MoWN2 (space group P-3m1), -2.4% uniaxial strain along [0001] by PBE -> unit-cell parameter a 2.880 angstrom, c 5.608 angstrom, density 12.69 g cm⁻³, mean nearest-neighbor separation 2.172 angstrom, minimum first-shell coordination distance d_min of W 2.169 angstrom, distance from W to its farthest first-shell neighbor 2.169 angstrom
ordered Zr0.5Ti0.5Si2 (space group F222), uniaxial ε_[100] = +2.4%, ε⊥ = 0 by PBE -> electronic density of states near the Fermi level (within about 0.2 eV) 0.359 states/eV per atom, E_strained − E_unstrained 7.465 meV/atom, uniaxial stress (tension positive) 6.400 GPa
layered lithium nickelate, -0.8% isotropic strain within the (0001) plane by PBEsol -> mean atomic volume 8.2 Å³ per atom
CdZnSe2 (space group R3m) by r2SCAN -> calculated Eg^dir 1.234 eV; vs measured: CdZnSe2 (alloy, F-43m): band gap 2.1 eV (experimental value quoted from Adachi's 2009 compilation)
Ag3CuIn8 (space group C222), uniaxial ε_[100] = -2.4%, ε⊥ = 0 by r2SCAN -> electronic density of states near the Fermi level (within about 0.4 eV) 0.337 states/eV per atom, uniaxial stress (tension positive) -2.196 GPa
PdNi2 (space group P63/mmc), at 7.5 GPa by PBEsol -> volume change -3.439 %
B2 nickel titanium by PBE -> electronic density of states near the Fermi level (within about 0.2 eV) 1.404 states/eV per atom, average Fermi velocity 3.358 10⁵ m/s
Ru3Ir (space group Pmm2), +4.5% biaxial strain in (001), no Poisson relaxation by PBE (remark: doubtful) -> average Fermi velocity 4.721 10⁵ m/s
NbV (space group Cmmm), +1.2% biaxial strain in the (010) plane by PBE (remark: without LO-TO splitting) -> top zone-centre optical mode 218 1/cm
Pt4Ge3Si3 (space group P-6m2) by PET-OMAD-S (machine-learned potential) -> mean atomic volume 16.7 Å³ per atom
ordered HgSe0.5Te0.5 (space group P3m1), +2% uniaxial strain parallel to [11-20] by PBEsol (remark: without LO-TO splitting) -> top zone-centre optical mode 159 1/cm
CdPSe3, 2D form, biaxially strained in plane by +4% by LDA -> calculated band-gap energy 0.88 eV
HfZrSiPd (space group Pm) by rev-vdW-DF2 -> electronic density of states near the Fermi level (within about 0.2 eV) 0.719 states/eV per atom
PbCdSeTe (space group R3m), +2.4% biaxial strain in the (10-10) plane, other dimensions held by PBE -> mean in-plane normal stress in the tension-positive convention 2.213 GPa
Pb2TiRuO6 (space group P4/mmm) by PBE (remark: doubtful: it includes the strain energy of another functional's geometry) -> formation energy from the elements -1.64 eV atom⁻¹
CdSrCuO3 (space group Imm2) by LDA -> formation energy from the elements -1.67 eV atom⁻¹
Fe3Ir4In (space group Pmmm) by r2SCAN -> net magnetic moment μ 1.65 Bohr magnetons per atom
NbSnS2Se2, 2D form by PBE (remark: doubtful) -> WF 5.35 eV
In2GaP3 (space group Imm2) by PBE -> calculated band-gap energy 0.58 eV
HfSnS4 (space group P2/m) by PBE+D3(BJ) -> formation energy from the elements -1.06 eV atom⁻¹
ordered GaTe0.5S0.5 (space group R-3m) by PET-OMat-S (machine-learned potential) -> lowest optical phonon frequency at Γ (imaginary shown as negative) 41.98 1/cm
Mg7Sn (space group P-6m2) by PBEsol -> electronic density of states near the Fermi level (within about 0.2 eV) 0.458 states/eV per atom
ordered Mg0.5Zn0.5SnO3 (space group R3), +0.75% isotropic strain within the (0001) plane by rigid-ion Morse (force field) -> E_strained − E_unstrained 1.356 meV/atom, mean in-plane normal stress in the tension-positive convention 2.534 GPa
Pb5STe4 (space group I4/mmm), -0.75% biaxial strain in the (001) plane by PBE -> electron effective mass m* 0.19 m_0
Si2CN4 (space group Aea2), +2% isotropic strain within the (001) plane by PBE -> E_strained − E_unstrained 13.56 meV/atom, mean in-plane normal stress in the tension-positive convention 8.001 GPa
magnesium manganese(III) oxide (space group I41/a) by r2SCAN0 (remark: not the ground state) -> calculated band-gap energy 3.64 eV
tantalum monocarbide (space group P63mc) by PBE -> electronic density of states near the Fermi level (within about 0.4 eV) 0.413 states/eV per atom
manganese diselenide (space group Pa-3) by SCAN -> net magnetic moment μ 0.98 Bohr magnetons per atom; vs measured: MnSe2 (P-3m1): saturation moment per atom 1.3 μB (monolayer, film, approximate, MBE-grown on GaSe-seeded GaAs)
InGaAlAs3 (space group Cm) by GFN1-xTB (tight binding) -> mean atomic volume 23.5 Å³ per atom
FeNiTe2 (space group P-3m1), -2.4% biaxial strain in the (11-20) plane by PBEsol -> lattice strain perpendicular to the (11-20) planes 2.177 %
MgIn3 (space group Pm-3m), in the unit cell of NaIn3 by MACE-MPA-0 (machine-learned potential) -> isotropic aggregate VP 2.360 km s⁻¹, polycrystalline transverse sound velocity 0.955 km s⁻¹, θD from the mean sound velocity 108.4 K
cubic argentous oxide, -0.8% isotropic strain within the (001) plane by B3LYP -> calculated Eg^dir 1.559 eV; vs measured: unstrained Ag2O (Pn-3m): band gap 1.4 eV